Computed values

Calculations on Ba2AlBiO6 (Fm-3m, no. 225) with SG4 yield a shear modulus (Hill average) of 90.84 GPa, a Young's modulus (Hill average) of 223.9 GPa, an elastic constant C11 of 237.1 GPa, an elastic constant C12 of 90.72 GPa, an elastic constant C44 of 105.0 GPa and a Poisson's ratio (Hill average) of 0.233.
Calculations on NbWMo6 (P4/mmm, no. 123) with r²SCAN yield a lattice constant a of 4.482 Å and a lattice constant c of 6.340 Å.
With MS1, we obtain for CsRbBr2F2 (I4mm, no. 107) a hole mass (harmonic mean over directions) of 2.849 m_e.
With OFR2, we obtain for neutral antisite Mo on the Hf sublattice (MoHf) (8-fold site) in Hf5Mo5Ge6 (P321, no. 150) (32-atom cell, from the pure elements) (remark: doubtful: it includes the strain energy of another functional's geometry) a formation energy of 1.11 eV.
With r²SCAN, we obtain for the (001) facet of VAu8 (I4/mmm, no. 139) (8.0 Å film) (remark: not the ground state) a surface energy of 1.16 J/m2.
With r²SCAN, we obtain for CsRbAg6Te2S2 (Cm, no. 8) a hole mass (harmonic mean over directions) of 0.589 m_e, a shear modulus (Hill average) of 7.13 GPa, a Young's modulus (Hill average) of 17.99 GPa, an energy of mixing from CsRbAg6Te4 and CsRbAg6S4 in the C2/m structure of 5.403 meV/atom, a Poisson's ratio (Hill average) of 0.261 and a longitudinal speed of sound in a polycrystal of 2.142 km/s.
With GGA-PBEsol, we obtain for RaFAt (P4/nmm, no. 129) an elastic constant C33 of 29.60 GPa, an elastic constant C44 of 17.78 GPa, a Poisson's ratio (Hill average) of 0.290, a longitudinal speed of sound in a polycrystal of 2.455 km/s, a transverse speed of sound in a polycrystal of 1.335 km/s and an elastic Debye temperature of 140.6 K.
Calculations on Cs2AlH5 (P4/mmm, no. 123) with HSE yield a theoretical band gap of 3.16 eV.
With DD-RSH-CAM, we obtain for Ge substituting for Te in AgAlTe2 (I-42d) (1 in 16) a theoretical gap between filled and empty levels of 1.206 eV.
Calculations on the (100) surface of Pd13Ni2 (P-1) (9.3 Å film) with v2-sregTM yield a work function of 4.90 eV.
With GGA-PBEsol, we obtain for a neutral vacant O site (VO) (4-fold site) in RuCu2O5 (C2/m, no. 12) (32-atom cell) a density of states within about 0.4 eV of the Fermi level of 0.607 states/eV per atom.
Calculations on a (001) slab of Y3AlSe2 (about 13 Å thick (on the ordered crystal's own axes), with La for the outermost Y) with GGA-PBEsol (remark: doubtful) yield a work function of 2.51 eV.
With MVS, we obtain for a neutral vacant N site (VN) in Zr8C4N3O (R-3m, no. 166) (32-atom cell) a density of states within about 0.4 eV of the Fermi level of 0.259 states/eV per atom.
With r²SCAN, we obtain for Rb2Cu2ZrS4 (C2/m) a volume of 22.0 Å³/atom.
With PBEsol+D3(BJ), we obtain for Ag2B2SSe3 (C2) a mean electron effective mass of 0.26 m_e.
Calculations on Sr3Mg2In9 (C2/m) with r2SCAN+SOC yield a density of states within about 0.4 eV of the Fermi level of 0.367 states/eV per atom.
With HSE, we obtain for the (10-10) surface of CsKNa2Te2 (P-3m1) (13.9 Å film) an ionization energy of 4.45 eV.
Calculations on La4RuCu3 (Pmm2) with r2SCAN+SOC yield a density of states within about 0.4 eV of the Fermi level of 0.801 states/eV per atom.
Calculations on a Pb-for-Bi substitution (PbBi) in LaBi2O4I (P4/mmm, no. 123) (1 in 8) with DD-r2SCANH (remark: doubtful: the moment doesn't fit the electron count, so bands are partly filled on this k-mesh) yield a theoretical widest gap near the Fermi level of 2.204 eV, a theoretical gap between filled and empty levels of 0.000 eV, a net spin moment of the cell of 0.750 μB and a largest spin moment on one atom of 0.121 μB.
Calculations on a P-for-Se substitution (PSe) (site 2 of 2) in Hg4SSe3 (Pmn21, no. 31) (1 in 12) with r²SCAN (remark: doubtful) yield a net spin moment of the cell of 0.499 μB and a largest spin moment on one atom of 0.076 μB.
Calculations on In4Al2N3P3 (Cm, no. 8) with r²SCAN yield a density of states within about 0.4 eV of the Fermi level of 0.089 states/eV per atom.
With GGA-PBEsol, we obtain for a neutral Pt-on-Y antisite in Y2Pt3AlSi4 (P-4m2) (30-atom cell) a density of states within about 0.4 eV of the Fermi level of 0.307 states/eV per atom.
Calculations on the (100) surface of YNbSi (P4/nmm) (13.9 Å film) with DFT-LDA yield a density of states within about 0.2 eV of the Fermi level of 1.063 states/eV per atom.
With r2SCAN+D3(BJ), we obtain for Mg2SiO4 (Fddd, no. 70) a volume of 10.3 Å³/atom. Measurements on Mg2SiO4 (Pnma) find a volume of 10.37 Å³/atom (diffraction).
Calculations on Fe4Co5 (I4/mmm, no. 139) with GGA-PBEsol (remark: without LO-TO splitting) yield a highest zone-center phonon frequency of 318 cm-1.
Calculations on a (110) slab of TiAu2Al (about 9 Å thick, with Tl for the outermost Al) with GGA-PBEsol yield a work function of 4.35 eV.
Calculations on the (010) facet of V3Mo3Al (P-1, no. 2) (11.3 Å film) with r²SCAN yield a work function of 4.18 eV.
With HSE, we obtain for CuInTeS (Cc, no. 9) an energy of mixing from CuInS2 and CuInTe2 in the I-42d structure of 27.07 meV/atom.
Calculations on SnGe3S2Se2 (Cm, no. 8) with GW (G0W0 from r2SCAN) yield a theoretical widest gap near the Fermi level of 1.322 eV and a theoretical gap between filled and empty levels of 1.322 eV.
With HSE, we obtain for a Mn-for-Co substitution (MnCo) in ScCoTiSi2 (C2/m, no. 12) (1 in 6) a density of states within about 0.4 eV of the Fermi level of 0.345 states/eV per atom.
With rVV10, we obtain for MnCo3Ni4Al8 (I4/mmm, no. 139) a density of states within about 0.4 eV of the Fermi level of 0.523 states/eV per atom, a spin polarisation near the Fermi level of 6.44 %, a shear modulus (Hill average) of 91.67 GPa, a Young's modulus (Hill average) of 232.3 GPa, a highest zone-centre vibration of the computed cell of 393.9 cm⁻¹ and a largest spin moment on one atom of 0.400 μB.
With r²SCAN, we obtain for a Hg-for-Ag substitution (HgAg) in Cr2AgS4 (I41/amd, no. 141) (1 in 4) a substitution energy of -0.36 eV.